Calculated properties

ordered Sc0.8Al0.2N(110) slab (I4/mmm), 6.7 Å thick film by GGA-PBE -> IP 3.57 eV
In3GaTe2SeS, sheet by GGA-PBE -> IP 5.66 eV
BaAg2SnS4 (I222), (010) surface, 7.1 Å film by LDA -> IP 5.95 eV
zinc-blende cadmium(II) oxide(110) slab, 14.6 Å thick film by HSE -> IP 6.55 eV
B2Te5 (I4/m), (100) surface, 7.6 Å film by GGA-PBEsol -> IP 4.82 eV
GaAlSbAs(11-20) slab (R3m), 4.2 Å thick film by r²SCAN+D3(BJ) -> IP 5.43 eV
Cr3AlO4Cl4, freestanding sheet by HSE (remark: doubtful) -> IP 7.68 eV
bismuth(III) telluride (Bi2Te3) (R-3m), freestanding sheet, 3L by vdW-DF-cx -> IP 4.91 eV [experiment: Bi2Te3 (R-3m): ionisation energy = 5.3 eV (photoemission threshold)]
hafnia (HfO2), (010)-cut slab, film thickness ~8 Å by GGA-PBEsol -> IP 3.72 eV
NaCl-type barium selenide(001) slab, 16.4 Å thick film by PBE+rVV10L -> IP 4.25 eV [experiment: BaSe (cubic, Fm-3m): ionisation energy = 4.7 eV (298 K, photoelectric threshold)]
layered perovskite strontium orthotitanate(001) slab, 18.8 Å thick film by GGA-PBE -> IP 4.02 eV
Bi2Sb2SeTe5 (Pm), freestanding sheet, 2L by r²SCAN+D4 (remark: doubtful) -> IP 4.88 eV
Y2SSe2 (P-6m2), (11-20) surface, 4.4 Å film by GGA-PBE -> IP 4.92 eV
zinc-blende ZnS (F-43m), (110) surface, 9.6 Å film by RPBE -> IP 6.03 eV [experiment: ionisation energy = 7.5 eV ((110) face, photoemission)]
RbLiS (P4/nmm), (100) surface, 8.7 Å film by HSE06@PBE -> IP 4.42 eV
HfSSe, point defect Se_{S}^0 (site 1 of 3) in a sheet, cell size N_atoms = 27 by r²SCAN -> IP 5.90 eV
indium monotelluride (InTe), point defect Hg_{In} in a sheet, 1-in-18 replacement by HSEsol (remark: doubtful) -> IP 5.52 eV
M'-type yttrium tantalate(010) slab, 16.3 Å thick film by GGA-PBEsol -> IP 7.63 eV
aluminum antimonide (AlSb), (110) facet, 8.7 Å thick film by GGA-PBE -> IP 4.87 eV [experiment: ionisation energy = 5.15 eV (single crystal, (110) face, photoelectric threshold)]
Sc2AlN3, (001) film, about 13 Å thick, with In for the outermost Sc by GGA-PBE -> IP 3.32 eV
LaBa2TaO6 (C2/m), (010) surface, 6.1 Å film by PW91 -> IP 4.32 eV
W2MoS5Se (Cm), freestanding sheet, 1 layer thick by GGA-PBE (remark: doubtful) -> IP 5.79 eV
beta-germanium(IV) nitride(0001) slab, 4.6 Å thick film by GGA-PBEsol -> IP 6.14 eV
niobium mononitride (NbN) (I4_1md), (110) facet, 7.2 Å thick film by HSE06@PBE -> IP 2.80 eV